DFT results

SevenNet-l3i5 (machine-learned potential) gives Hf3S4Te2 (C2/m) (remark: doubtful: it includes the strain energy of another functional's geometry) a formation enthalpy of -1.3 eV per atom.
optB88-vdW gives C23H12F3NO6Te4 (P-1) (remark: doubtful: it includes the strain energy of another functional's geometry) a formation enthalpy of -0.3 eV per atom.
PET-OMAD-S (machine-learned potential) predicts that ordered ZrV2MoSi1.5Ge0.5 (C2) has a formation enthalpy of -0.4 eV per atom.
SCAN gives ReRb3H6 (Fm-3m) (remark: doubtful: it includes the strain energy of another functional's geometry) a formation enthalpy of -0.1 eV per atom.
PBEsol+D3 predicts that AlGa2In3P6 (Pm) (remark: doubtful: it includes the strain energy of another functional's geometry) has a formation enthalpy of -0.3 eV per atom.
GGA-PBEsol predicts that Co3AgCu2Au2 (R3m) has a formation enthalpy of 0.2 eV per atom.
r²SCAN gives Cs2CuSnTeSe3 (Cm) a formation enthalpy of -0.7 eV per atom.
r²SCAN predicts that AlSe (Fm-3m) has a formation enthalpy of -0.4 eV per atom.
PET-OMat-S (machine-learned potential) predicts that AgLiNi4Zr4 (P4/mbm) has a formation enthalpy of -0.3 eV per atom.
r²SCAN predicts that AlAgSiO4 (I-4) has a formation enthalpy of -2.6 eV per atom.
optPBE-vdW gives InAu2BS4 (I-4) a formation enthalpy of -0.3 eV per atom.
LDA gives TaSnS2Te2 (P3m1) (remark: doubtful: it includes the strain energy of another functional's geometry) a formation enthalpy of -0.4 eV per atom.
HSE gives In6CuCo5 (Cmmm) (remark: doubtful) a formation enthalpy of 0.0 eV per atom.
MACE-MPA-0 (machine-learned potential) predicts that Ga2Pu (P6/mmm) has a formation enthalpy of -0.5 eV per atom. Measurements on it find a formation enthalpy of -189.9 kJ/mol (solution calorimetry).
GGA-PBEsol gives a free-standing 2D crystal of MgC12 a formation enthalpy of 0.1 eV per atom.
RPA@r2SCAN gives ScCaSeS (R3m) a formation enthalpy of -2.1 eV per atom.